Computed values

| crystal | space group | case | theory | cell volume per atom [Å^3/atom] | experiment |
|---|---|---|---|---|---|
| tetragonal Fe₂Be | #140 | - | r2SCAN | 10.2 | - |
| CrTiO3(OH) | Pmc21 | - | r²SCAN+U | 9.7 | - |
| rhombohedral Pd₆Al | #166 | - | r2SCAN | 14.8 | - |
| Ruddlesden-Popper Ba₂SnO₄ | #139 | - | r2SCAN | 16.5 | volume = 16.17 Å³/atom (diffraction) |
| triclinic CuGa₁₄AlO₂₄ | #1 | - | r2SCAN | 10.4 | - |
| GeTe7Se8O32 | P1 | - | r²SCANh | 15.6 | - |
| orthorhombic ScNiSi₃ | #65 | - | r²SCAN+rVV10 | 15.0 | - |
| monoclinic CaSi₇N₁₀ | #7 | - | r2SCAN | 11.8 | - |
| monoclinic Zn₈GaO₅(BO₃)₂(OH)₃ | #5 | - | r²SCANh | 12.2 | - |
| triclinic Ti₇Nb₈C₁₆Sb | #2 | spin polarisation off | r2SCAN | 10.9 | - |
| CuC6N5H4 | P-1 | - | r²SCAN+rVV10 | 10.0 | volume = 10.60 Å³/atom (293 K, diffraction) |
| alpha-Ti₃AlC₂ | - | spin polarisation off | r2SCAN | 12.7 | - |
| Cr12Rh17 | I-43m | - | r2SCAN | 13.4 | - |
| KCu3Se2 | C2/m | - | r2SCAN | 19.6 | - |
| triclinic BiZrO₃F | #2 | - | r²SCAN+rVV10 | 14.6 | - |
| monoclinic ordered Ba₀.₅Ca₀.₅O₂ | #12 | - | r²SCAN+rVV10 | 14.7 | - |
| tetragonal SrO₂ | #139 | - | r2SCAN | 13.9 | volume = 13.76 Å³/atom (diffraction) |
| monoclinic HoTaO₄ | #13 | - | r²SCAN+rVV10 | 12.0 | - |
| triclinic Lu₂ZrO₅ | #2 | - | HSEsol | 12.8 | - |
| tetragonal ZnSe₂ | #113 | - | r2SCAN | 25.7 | - |
| trigonal Zr₁₆O | #164 | spin polarisation off | r2SCAN | 22.3 | - |
| BaFe31 | Fm-3m | - | r2SCAN | 12.2 | - |
| GdCrO3 | Pnma | - | r²SCAN+U+rVV10 | 11.1 | volume = 11.13 Å³/atom (diffraction) |
| orthorhombic TiPtSi | #62 | - | r2SCAN | 14.8 | - |